First-principles data

r²SCAN predicts that the (11-20) surface of CHfNNb [No. 160] (8.0 Å thick film) (remark: doubtful: it includes the strain energy of another functional's geometry) has a surface energy of 3.09 J/m2. PBE predicts that Ba3Ge2Pb7 [No. 12] has a volume of 33.0 Å³/atom. When bulk PbS2Sn (Pnma) is measured, the optical gap is 1.05 eV. HSE06@PBE gives the (10-10) surface of PbS2Sn [No. 166] (8.3 Å thick film) a calculated band gap of 0.88 eV. PBEsol gives antiperovskite CFe3Zn a density of states within about 0.4 eV of the Fermi level of 0.868 states/eV per atom, a spin polarisation near the Fermi level of -47.84 % and a largest spin moment on one atom of 1.478 μB. rev-vdW-DF2 gives Ge-site As (AsGe) (next to 1 Ge and 3 Si) in Ge2Si3 [No. 12] (1 out of 12) (remark: doubtful: it includes the strain energy of another functional's geometry) a substitution energy of 0.64 eV. As measured, SnO (P4/nmm) has an electron affinity of 3.8 eV (printed film about 4 nm thick, UPS). LDA predicts that a 2D sheet of tin monoxide (SnO) [No. 31] (2 layers thick) has an electron affinity of 3.42 eV. PET-OMat-S+D3(BJ) (machine-learned potential) gives a neutral Hf vacancy (site 3 of 3) in Hf3ZrSe8 [P2/m] (24-atom cell, from the pure elements) a defect formation energy of 7.07 eV. PBEsol predicts that NaGaGe2O6 [C2/c] has a mean distance from Ge to its 4 nearest neighbours of 1.760 Å. PET-OMat-S (machine-learned potential) gives Ta2W2CN3 [Imm2] a shear modulus (Hill average) of 209.3 GPa, a Young's modulus (Hill average) of 522.6 GPa, a Poisson's ratio (Hill average) of 0.248, a longitudinal speed of sound in a polycrystal of 6.425 km/s, a transverse speed of sound in a polycrystal of 3.717 km/s and an elastic Debye temperature of 556.8 K. PBE predicts that AlGa3N4 [No. 215] (remark: doubtful: it includes the strain energy of another functional's geometry) has an energy of mixing from GaN and AlN in the F-43m structure of 1.774 meV/atom. PBE predicts that the (001) surface of marcasite-type chromium diantimonide (4.7 Å thick film) has a work function of 3.90 eV. PBE gives the (100) surface of Al3As5Ga2 [No. 44] (6.1 Å thick film) an ionization energy of 5.22 eV. PBE predicts that a 2D sheet of BiSb3Se2Te4 has a lattice constant a of 4.255 Å, a lattice constant b of 7.383 Å, a mean distance to the nearest neighbour of 3.002 Å, a height between the outermost atoms of 7.170 Å and a mean distance from Sb to its 6 nearest neighbours of 3.027 Å. PBE+D3(BJ) gives a sheet of Sb2Se2Te [R-3m] (2 layers) an ionization energy of 5.09 eV. PW91 gives Ca-site Lu (LuCa) in cotunnite-type calcium hydride (1 out of 8) (remark: doubtful) a net spin moment of the cell of 0.137 μB and a largest spin moment on one atom of 0.014 μB. PBEsol predicts that HfTi3O8 [P-4m2] has a mean electronic relative permittivity of 7.369. PBE predicts that the (001) surface of Ag4O4W [No. 139] (9.7 Å thick film) has an electron affinity of 3.83 eV. HSE06 predicts that Cd2AsI [P3m1] has a calculated smallest direct gap of 0.533 eV. PBE predicts that Mo2Ta [No. 69] has a lattice constant a of 3.204 Å, a lattice constant b of 4.595 Å, a lattice constant c of 13.46 Å, a density of 12.50 g/cm³, a mean distance to the nearest neighbour of 2.727 Å and a shortest distance between two atoms of 2.697 Å. WC gives the (001) surface of Si6Ta2Ti [No. 21] (13.2 Å thick film) a calculated band gap of 0.00 eV. r²SCAN predicts that the (11-20) surface of KO3Br [R3m] (17.8 Å film) has an ionization energy of 6.64 eV. r²SCAN gives the (100) surface of TiRuO4 [P-421m] (4.6 Å film) a mean distance to the nearest neighbour of 1.834 Å, a distance between the film's outermost nuclei of 4.335 Å and a shortest distance between two atoms of 1.793 Å. When WS2 (R3m) is measured, the volume is 17.74 Å³/atom (diffraction). PET-MAD-S 1.6+D3(BJ) (machine-learned potential) gives 3R-tungsten disulfide a volume of 17.9 Å³/atom. PBE predicts that a neutral Ge-on-Si antisite (GeSi) in Ba2GeSi [No. 38] (28-atom host supercell) has a density of states within about 0.4 eV of the Fermi level of 0.387 states/eV per atom.